With PBEsol+D3, we obtain for CH4 (C2/c) (at 6 GPa) a calculated VBM–CBM gap of 8.2 eV.
With r²SCAN, we obtain for ordered Cd0.8Hg0.2Se0.2Te0.8 (I-4m2) an orientationally averaged effective hole mass (harmonic average) of 0.160 mₑ.
Calculations on CrB-type vanadium monoboride (-2.4% uniaxial strain along [010]) with r²SCAN yield a mean density of states in a window of roughly ±0.2 eV centred on EF of 0.277 states/eV per atom, a ⟨vF⟩ of 4.035 10⁵ m/s, an energy difference ΔE with respect to the unstrained lattice of 11.05 meV/atom and a σ_uniaxial (tensile > 0) of -16.82 GPa.
With TM, we obtain for B3AlN2As2 (Cm) a V/N of 11 Å³ per atom.
With HSE, we obtain for CGe4Sn3 (P3m1) (+2% uniaxial strain along [0001]) (remark: doubtful) a mean density of states in a window of roughly ±0.2 eV centred on EF of 0.100 states/eV per atom.
Calculations on scandium aluminum nitride (ScAl2N3) (Imm2) with r²SCAN yield a me* of 0.53 mₑ.
Calculations on lanthanum nickel gallium arsenide (La2Ni2GaAs) (P-6m2) with HSE yield a calculated VBM–CBM gap of 0.0 eV.
Calculations on CdN2Si (I-42d) (at 8 GPa) with M06-HF yield a calculated VBM–CBM gap of 9.8 eV.
Calculations on VPt (P4/mmm) (+1.5% biaxial strain in the (100) plane) with r²SCAN (remark: without LO-TO splitting) yield a top zone-centre optical mode of 211 cm^-1.
With GGA-PBEsol, we obtain for intermetallic LaAu2Zn3 (P6/mmm) a V/N of 19 Å³ per atom.
With GGA-PBEsol, we obtain for intermetallic Zr3Rh2Cu (P4/mmm) a V/N of 17 Å³ per atom.
Calculations on Ag2S2Se2SiZn (C2) with MS-PBEl yield a V/N of 23 Å³ per atom.
Calculations on cerium nickel oxide (CeNiO3) (R-3c) with PET-OMat-S (machine-learned potential) yield a V/N of 12 Å³ per atom.
Calculations on nickel molybdenum phosphide (NiMoP2) (P63/mmc) with HISS yield a mean density of states in a window of roughly ±0.2 eV centred on EF of 0.180 states/eV per atom.
With HSE06+BSE, we obtain for indium aluminum oxide (InAlO3) (P21/m) a BSE refractive index at 589 nm of 1.896.
Calculations on Ni2PdSi2 (P4/mbm) with GGA-PBEsol yield a mean density of states in a window of roughly ±0.2 eV centred on EF of 0.158 states/eV per atom, a Hill shear modulus of 73.99 GPa, a Young's modulus (Voigt–Reuss–Hill average) of 198.3 GPa, a stiffness matrix element C11 of 330.7 GPa, a stiffness matrix element C12 of 149.6 GPa and a stiffness matrix element C13 of 161.5 GPa.
With HISS, we obtain for indium telluride (In3Te4) (R-3m) (+1% biaxial strain in the (0001) plane) a mean density of states in a window of roughly ±0.2 eV centred on EF of 0.192 states/eV per atom.
Calculations on Hf4Nb4AlIn (Cmmm) with r²SCAN yield a V/N of 20 Å³ per atom.
With BEEF-vdW, we obtain for intermetallic Sc3Ti3In2 (Amm2) a total magnetic moment per atom of 0.3 μB/atom.
With r²SCAN, we obtain for As7P5Ru3 (P1) (+3% uniaxial strain along [010]) an a of 4.883 Å, a unit-cell parameter b of 7.712 Å, a c-axis lattice parameter of 7.835 Å, a crystal density of 6.083 g/cc, an average distance from each atom to its closest neighbor of 2.319 Å and a smallest first-neighbour distance of phosphorus of 2.292 Å.
Calculations on ordered CdS0.2Se0.4Te0.4 (R3m) with PET-OMAD-S (machine-learned potential) yield a lowest zone-center optical phonon frequency (negative if imaginary) of 36.85 cm^-1.
Calculations on intermetallic NiCu2 (I4/mmm) (on the lattice of NiAu2) with r²SCAN+SOC yield a calculated VBM–CBM gap of 0.0 eV.
Calculations on Pt3Pd3Ag3CdIn2 (Cmm2) with r²SCAN yield an E_form of -0.3 eV/atom.
Calculations on intermetallic Ag4Zn (Immm) with LDA yield a mean density of states in a window of roughly ±0.2 eV centred on EF of 0.291 states/eV per atom.
With AM05, we obtain for Ca2PdO4 (Cmmm) a V/N of 14 Å³ per atom.
With GGA-PBEsol, we obtain for scandium tantalum oxide (ScTaO2) (R3m) a ρ(300 K) of 45 micro-ohm cm.
Calculations on SbPTeSe2 (Cm) with r²SCAN+rVV10 yield a V/N of 28 Å³ per atom.
With r²SCAN, we obtain for intermetallic Zr4TiAg (P4/mmm) a crystal density of 6.793 g/cc, an average distance from each atom to its closest neighbor of 3.040 Å, an a of 3.160 Å, a c-axis lattice parameter of 12.74 Å and an avg. NN distance at the Ag site (12 neighbors) of 3.075 Å.
Calculations on Al3BN2P2 (P-4m2) (+0.8% biaxial strain in the (001) plane) with HSE (remark: without LO-TO splitting) yield a top zone-centre optical mode of 738 cm^-1.
With GGA-PBEsol, we obtain for chalcopyrite zinc silicon diphosphide a calculated VBM–CBM gap of 1.2 eV. Experiment gives it a band gap of 2.1 eV (chalcopyrite, earlier experiments on single crystals).
Calculations on V3N2 (R-3c) with HSE yield a calculated VBM–CBM gap of 0.0 eV.
With MN12-SX, we obtain for FHOZn (Pnma) (+4.5% shear strain between [100] and [010]) a calculated VBM–CBM gap of 4.6 eV. Measurements on unstrained FHOZn (Pna21) find an optical gap of 3.25 eV (298 K, indirect transition assumed in Tauc analysis, UV-Vis Tauc plot).